With LDA, we obtain for trigonal TiMo₃Al₂C₂ (space group #156) (remark: doubtful: the k-mesh, or the interpolation on it, may be too coarse) a DOS within ~0.2 eV of EF of 0.367 states/eV per atom.
Calculations on cubic Si₃C₅ (space group #215) (under biaxial strain of -2.25% in the (001) plane) with r2SCAN (remark: without LO-TO splitting) yield a maximum zone-center phonon frequency (no LO-TO splitting) of 954 1/cm.
Calculations on Mg3Cd (space group Pm-3m) (+1.6% uniaxial strain along [001]) with PBEsol (remark: without LO-TO splitting) yield a maximum zone-center phonon frequency (no LO-TO splitting) of 253 1/cm.
With SevenNet-l3i5 (machine-learned potential), we obtain for tetragonal AlGe₂TaO₆ (space group #123) a mean atomic volume of 11.8 Å3/atom.
Calculations on orthorhombic TaMo₅ (space group #65) (under biaxial strain of +1% in the (001) plane) with PBE yield an E(ε) − E(0) of 4.667 meV atom⁻¹ and an average of the two in-plane principal stresses (tension taken as positive) of 4.754 GPa.
With r²SCAN+SOC, we obtain for rock-salt ScP (remark: without LO-TO splitting) a maximum zone-center phonon frequency (no LO-TO splitting) of 301 1/cm.
With PBEsol, we obtain for orthorhombic Pb₂SnTiO₆ (space group #25) a formation enthalpy of -1.93 eV/atom.
Calculations on orthorhombic YTaO₄ (space group #65) with r2SCAN yield a formation enthalpy of -3.42 eV/atom. As measured, YTaO4 (M' monoclinic, P2/c) has a formation enthalpy of -2067 kJ/mol (powder, 298 K, oxide melt solution calorimetry with literature oxide enthalpies).
With MEAM (force field), we obtain for 6H-SiC (under biaxial strain of +1.5% in the (0001) plane) an E(ε) − E(0) of 8.249 meV atom⁻¹ and an average of the two in-plane principal stresses (tension taken as positive) of 8.341 GPa.
With PBE, we obtain for cubic V₃Cr₂C (space group #213) a magnetization M of 0.00 μB/atom.
With PBEsol, we obtain for monoclinic ordered Ga₀.₅Al₀.₅Sb (space group #8) ([100] axis strained by +3.6%, remaining dimensions unchanged) a hole effective mass (harmonic mean over directions) of 0.095 m_0, an E(ε) − E(0) of 11.22 meV atom⁻¹ and a uniaxial stress σ (positive in tension) of 3.424 GPa.
With PBE, we obtain for Zr4HgGeC2 (space group P-6m2) a formation enthalpy of -0.78 eV/atom.
Calculations on Al2NP (space group P3m1) (+2% biaxial strain in the (0001) plane, other dimensions held) with r2SCAN yield an avg. NN distance rNN of 2.041 Å, a smallest first-neighbour distance of nitrogen of 1.900 Å and a maximum first-shell N–neighbour separation r_max of 2.097 Å.
With r2SCAN, we obtain for cubic YB₆ (space group #221) a mean atomic volume of 9.8 Å3/atom.
Calculations on HfFeCoNi (space group Pmm2) with r2SCAN (remark: doubtful: it includes the strain energy of another functional's geometry) yield a formation enthalpy of -0.17 eV/atom.
Calculations on tetragonal ordered PbS₀.₅Te₀.₅ (space group #123) with r2SCAN yield a formation enthalpy of -0.50 eV/atom.
Calculations on hexagonal MoSSe (space group #186) (under biaxial strain of +0.75% in the (0001) plane) with PBE+D3(BJ) yield a cell length a of 3.236 Å, a lattice constant c of 12.34 Å, a density ρ of 6.146 g/cc, an avg. NN distance rNN of 2.449 Å, a smallest first-neighbour distance of molybdenum of 2.409 Å and a maximum first-shell Mo–neighbour separation r_max of 2.529 Å.
Calculations on monoclinic TiMo₃Se₄Te₄ (space group #6) with LDA yield a calculated VBM–CBM gap of 0.00 eV.
Calculations on monoclinic W₂Mo₂S₇Se (space group #8) with GFN1-xTB (tight binding) yield a mean atomic volume of 17.5 Å3/atom.
Calculations on a sheet of W3S4Se2 (+1.2% biaxial strain in its plane) with CHGNet 0.3.0 (machine-learned potential) yield an E(ε) − E(0) of 3.695 meV atom⁻¹ and a mean in-plane 2D stress (positive = tensile) of 1.583 N/m.
With SevenNet-l3i5 (machine-learned potential), we obtain for monoclinic Na₂TaNbO₆ (space group #5) an incompressibility of 68 GPa.
With MACE-MPA-0 (machine-learned potential), we obtain for tetragonal Pb₂TiTaO₆ (space group #123) a C44 of 65.07 GPa, a ν (Hill average) of 0.306, a speed of sound (longitudinal, polycrystalline) of 5.217 km/s, a transverse elastic wave velocity in the polycrystal of 2.757 km/s and a Debye temperature derived from elastic moduli of 387.5 K.
Calculations on tetragonal TiNbCo₆ (space group #123) with PBE yield a DOS within ~0.2 eV of EF of 1.120 states/eV per atom, a spin polarization around the Fermi energy of -59.21 % and a max. atomic spin moment ms of 1.054 μ_B.
With PBE+D3(BJ), we obtain for rhombohedral Al₂O₃ (space group #148) (ε_[0001] = +2%, uniaxial) (remark: without LO-TO splitting) a maximum zone-center phonon frequency (no LO-TO splitting) of 717 1/cm. When unstrained Al2O3 (corundum, R-3c) is measured, the highest zone-centre phonon is 751 cm⁻¹ (ceramic, Raman backscattering).